Calculated properties

According to PBEsol, Ge2Ni3Si3Ti4 [C2, monoclinic] has a V/N of 13.7 Å^3/atom.

At the PBEsol level, AsFe2 [P4/nmm, tetragonal] shows a V/N of 12.3 Å^3/atom. In experiments on it, the volume is 13.10 Å³/atom (diffraction).

At the r2SCAN level, orthorhombic NaO3Ta [Pnma, orthorhombic] shows a V/N of 11.7 Å^3/atom. In the lab, it shows a volume of 11.74 Å³/atom (diffraction).

At the rVV10 level, C2SiSn [P-6m2, hexagonal] shows a V/N of 18.0 Å^3/atom.